formula	space group	system	method	remark	cell volume per atom [A^3/atom]	measured
Fe3Pt2PdNi6	Pmm2	at 7.5 GPa	GGA-PBEsol	-	12	-
Na2Zn3Cd5P2As4	Fmm2	-	GGA-PBEsol	-	22	-
CaMgOS	P63mc	-	TM	-	18	-
NaLi2CrO4	I-42m	at a pressure of 2.5 GPa	MACE-MPA-0 (machine-learned potential)	-	11	-
CaCu2AsSb	P3m1	-	optPBE-vdW	-	22	-
Sc2Al2GaN5	R-3m	-	AM05	-	10	-
Ta5W3	Im-3m	-	rev-vdW-DF2	-	17	-
W3MoO12	I4mm	-	r²SCAN	-	14	-
RbCuFeTe2	I-4m2	-	GGA-PBEsol	not the ground state	26	-
C7H7NO3S	P-1	-	r2SCAN+D4	-	10	volume 10.10 Å³/atom (120 K, diffraction)
KCdN3O6	R3	-	SevenNet-l3i5 (machine-learned potential)	-	15	volume 13.80 Å³/atom (diffraction)
FeCo7	Fmmm	-	GGA-PBEsol	-	10	-